Calculated properties

rVV10 predicts that Ca2Ge (space group Pnma) has an average volume per atom of 28 Å³/atom. Measurements on Ca2Ge (P63mc) find a volume of 31.39 Å³/atom (diffraction).
HSE06+D3 predicts that orthorhombic ZnEr₂BaO₅ (space group No. 62) has a formation energy from the elements of -3.1 eV per atom.
rVV10 gives Ba3GeS5 (space group Pnma) an average volume per atom of 28 Å³/atom. Experiment gives Ba3GeS5 (Pnma) a volume of 27.49 Å³/atom (296 K, diffraction).
r2SCAN gives PrAs (space group Fm-3m) a formation energy from the elements of -1.8 eV per atom. As measured, it has a formation enthalpy of -73.4 kcal/mol (NaCl structure).